crystal, space group, case, theory, remark, result, experiment
W2GeSiO8, I-4, -, PBEsol, -, volume 10 Å³/atom, -
ordered Ge0.25Si0.75O2, C2/m, "(001) plane strained biaxially by +2.4%, remaining dimensions unchanged", PBEsol, doubtful, energy relative to the unstrained cell 19.65 meV/atom, -
Sr2RuSnO6, C2/m, "[010], [001] shear strain component = +1.5%", LDA, -, calculated band gap 0.0 eV, -
NaCl-type ScAs, -, -, MACE-MPA-0 (machine-learned potential), -, volume 21 Å³/atom, volume = 20.39 Å³/atom (diffraction)
Ge3Si3N8, Pm, +3% shear strain between [100] and [010], PET-MAD-S 1.6 (machine-learned potential), -, energy relative to the unstrained cell 2.587 meV/atom; shear stress 2.486 GPa, -
Cu6GaPb, Pmm2, -1% [100] uniaxial strain, optB88-vdW, -, calculated band gap 0.0 eV, -
Ca2NH, P-3m1, -, PET-MAD-S 1.6+D3(BJ) (machine-learned potential), -, formation energy -0.9 eV/atom, -
BAlP2, P-4m2, +3% shear strain between [110] and [001], HSE06@PBE, -, calculated band gap 1.3 eV, -